First-principles data

DFT (r2SCAN) gives Li2LuTl in #225 a volume of 18.9 Å³ per atom.

DFT (r2SCAN) predicts that GeO4Tc in #63 has a volume of 11.8 Å³ per atom.

hybrid DFT (HSE06) gives thallic fluoride (TlF3) in #176 a volume of 13.1 Å³ per atom. When TlF3 (Pnma) is measured, the volume is 12.40 Å³/atom (diffraction).

DFT-PBE gives Mn2PdSb4Sr2 in #99 a volume of 25.9 Å³ per atom.

DFT (r2SCAN) predicts that Ca2P2SiZn3 in #194 has a volume of 19.8 Å³ per atom.

r2SCAN+U gives CrF6Mo in #225 a volume of 15.5 Å³ per atom.

DFT (r2SCAN) gives β-antimony dioxide in #15 a volume of 12.9 Å³ per atom. Experimentally, SbO2 (C2/c) has a volume of 12.66 Å³/atom (diffraction).

DFT (r2SCAN) predicts that BaK2Po2 in #12 has a volume of 49.7 Å³ per atom.